- Mg3Zn2Se2Te3 (space group Imm2): r2SCAN volume per atom 29 Å³ per atom
- GeS (space group P21/m): LDA volume per atom 22 Å³ per atom; vs expt.: GeS (Pnma): volume = 20.48 Å³/atom (diffraction)
- ordered Li2SnSe1.5S0.5Te (space group P1): MACE-MPA-0+D3(BJ) (machine-learned potential) volume per atom 26 Å³ per atom
- FeIr2Rh (space group I-4m2), pressurized to 2 GPa: LDA (remark: doubtful) volume per atom 13 Å³ per atom
- Y3Ir2Cu (space group P4/mmm): HSE06 volume per atom 20 Å³ per atom
- MgYPdRh (space group F-43m): r2SCAN volume per atom 18 Å³ per atom
- PbSiO4 (space group P2/c): PBEsol volume per atom 11 Å³ per atom
- TlSeO3F (space group P21/m): r2SCAN+D3(BJ) volume per atom 16 Å³ per atom
- Ag2In4Ni2BiSb3 (space group C2): r2SCAN volume per atom 22 Å³ per atom
- MgYLa2O (space group P4/mmm): MS-PBEl volume per atom 26 Å³ per atom
- Hf2ZrNbN4 (space group P-6m2): TM volume per atom 11 Å³ per atom
- Hf2SnS5Se (space group P3m1): rVV10 volume per atom 24 Å³ per atom